Computed values

We ran MACE-MPA-0+D3(BJ) (machine-learned potential) on ScInGa2O6 (space group R3) and found that its volume is 11.0 Å³ per atom.
We ran LDA on ZrTiWC (space group P-6m2) and found that its volume is 14.3 Å³ per atom.
We ran PW91 on GaVC2 (space group R3m) (remark: doubtful: it includes the strain energy of another functional's geometry) and found that its formation energy is 0.35 eV per atom.
When chromous oxide (space group P42/mmc) (under biaxial strain of +0.8% in the (001) plane) is calculated with PBEsol (remark: doubtful), the hole mass (harmonic mean over directions) is 5.810 m_e.
We ran PBE on W2MoO9 (space group Cmmm) and found that its theoretical band gap is 0.32 eV.
When YAlN2 (space group P4/mmm) is calculated with PET-MAD-S 1.6 (machine-learned potential), the elastic constant C44 is 146.4 GPa, the Poisson's ratio (Hill average) is 0.185, the longitudinal speed of sound in a polycrystal is 8.532 km/s, the transverse speed of sound in a polycrystal is 5.303 km/s and the elastic Debye temperature is 759.0 K.
We ran PBEsol on LiSr2Ge3 (space group Pnnm) and found that its lattice constant a is 11.01 Å, its lattice constant b is 11.73 Å, its lattice constant c is 4.562 Å, its density is 4.508 g/cm³, its mean distance to the nearest neighbour is 2.770 Å and its shortest distance from Li to its first shell of neighbours is 2.763 Å.
When Ga2AlAs3 (space group P3m1) (-1% uniaxial strain along [11-20]) is calculated with MACE-MPA-0 (machine-learned potential) (remark: without LO-TO splitting), the highest zone-center phonon is 335 cm⁻¹.
When Li2PdH4 (space group I4/mmm) (+3% equibiaxial strain in (001), other strain components zero) is calculated with MACE-MPA-0 (machine-learned potential), the energy relative to the unstrained cell is 4.695 meV/atom and the mean in-plane stress, positive in tension is 2.438 GPa.
We ran PBE on SrAl2HfO6 (space group P4/mmm) and found that its formation energy is -2.98 eV per atom.
We ran PBE on Fe2Co3Ni3 (space group P-4m2) (under biaxial strain of -3% in the (001) plane) and found that its lattice constant a is 3.452 Å, its lattice constant c is 7.242 Å, its density is 8.938 g/cm³, its mean distance to the nearest neighbour is 2.441 Å, its shortest distance from Ni to its first shell of neighbours is 2.441 Å and its longest distance from Ni to its first shell of neighbours is 2.508 Å.
We ran HSE06 on Nb2S5 (space group I4/mmm) and found that its theoretical band gap is 0.00 eV.
We ran r²SCAN on MnNBr (space group P-6m2) (remark: not the ground state) and found that its largest spin moment on one atom is 4.454 μB.
When WMo3S4Se4 (space group P3m1) is calculated with PBE+D3(BJ), the lattice constant a is 3.212 Å, the lattice constant c is 24.85 Å, the density is 6.848 g/cm³, the mean distance to the nearest neighbour is 2.456 Å, the shortest distance from Mo to its first shell of neighbours is 2.405 Å and the longest distance from Mo to its first shell of neighbours is 2.523 Å.
We ran SevenNet-0 (machine-learned potential) on PtPd2CoSi4 (space group Pm) and found that its volume is 14.5 Å³ per atom.
When GaAl3O6 (space group R3) (+0.75% biaxial strain in the (0001) plane) is calculated with LDA, the energy relative to the unstrained cell is 1.652 meV/atom and the mean in-plane stress, positive in tension is 4.163 GPa.
We ran PBE on Sc2InAlN4 (space group P4/mmm) and found that its electron effective mass is 0.29 electron masses.
When ZrTi3O8 (space group P-4m2) (at 4 GPa) is calculated with PBE (remark: doubtful), the hole mass (harmonic mean over directions) is 2.422 m_e.
When WS3 (space group P6/mmm) is calculated with PBEsol, the lattice constant a is 9.027 Å, the lattice constant c is 4.637 Å, the density is 4.263 g/cm³, the mean distance to the nearest neighbour is 2.323 Å, the shortest distance from S to its first shell of neighbours is 2.318 Å and the longest distance from S to its first shell of neighbours is 2.328 Å.
We ran HSE06 on manganese(IV) oxide (space group Fm-3m) and found that its theoretical band gap is 0.00 eV. When MnO2 (β, P42/mnm) is measured, the band gap is 0.26 eV.
We ran PBE0 on Ba2PbTiO6 (space group Fm-3m) and found that its theoretical band gap is 3.64 eV.
When PdHg2Zn (space group Pmm2) (-1.5% biaxial strain in the (001) plane) is calculated with PBEsol, the lattice constant a is 3.040 Å, the lattice constant b is 4.425 Å, the lattice constant c is 5.156 Å, the density is 13.72 g/cm³, the mean distance to the nearest neighbour is 2.756 Å and the shortest distance from Hg to its first shell of neighbours is 2.830 Å.
When CaPbTi2O6 (space group Pmm2) is calculated with LDA, the theoretical band gap is 2.24 eV.
We ran r2SCANh on Be3MgS3Se (space group R3m) and found that its theoretical smallest direct gap is 3.521 eV.
We ran r²SCAN on beta-chromic phosphate (under biaxial strain of +3% in the (001) plane) (remark: not the ground state) and found that its lattice constant a is 5.325 Å, its lattice constant b is 8.009 Å, its lattice constant c is 6.005 Å, its density is 3.812 g/cm³, its mean distance to the nearest neighbour is 1.610 Å and its shortest distance from P to its first shell of neighbours is 1.507 Å. As measured, CrPO4 (Cmcm) has a = 5.165, b = 7.75, c = 6.131 Å (on the paper's own axes).
We ran PET-OMat-S (machine-learned potential) on titanium monosilicide (space group Cmmm) (uniaxial strain ∥ [001]: +0.5%) and found that its volume is 14.6 Å³ per atom.
When hcp gold (+1% equibiaxial strain in (11-20), other strain components zero) is calculated with EAM (force field), the energy relative to the unstrained cell is 3.848 meV/atom and the mean in-plane stress, positive in tension is 3.594 GPa.
We ran LDA on Al2CS (space group P3m1) and found that its formation energy is -0.51 eV per atom.
When rhombohedral barium titanium oxide is calculated with r2SCANh, the theoretical band gap is 3.51 eV. Experimentally, BaTiO3 (tetragonal, P4mm) has a band gap of 3.3 eV.
When NaInI2O6 (space group Pc) (in the NaLiI2O6 lattice) is calculated with HSE06, the theoretical smallest direct gap is 1.858 eV.
We ran PBEsol on Mg2SSe (space group R3m) and found that its lowest optical phonon at the zone centre (negative if imaginary) is 41.69 cm⁻¹, its mean electronic relative permittivity is 4.465, its long-wavelength refractive index (mean over directions) is 2.113 and its birefringence (extraordinary less ordinary index) is 0.010.
When TlCaLaMoO6 (space group F-43m) is calculated with LDA (remark: doubtful: it includes the strain energy of another functional's geometry), the formation energy is -2.50 eV per atom.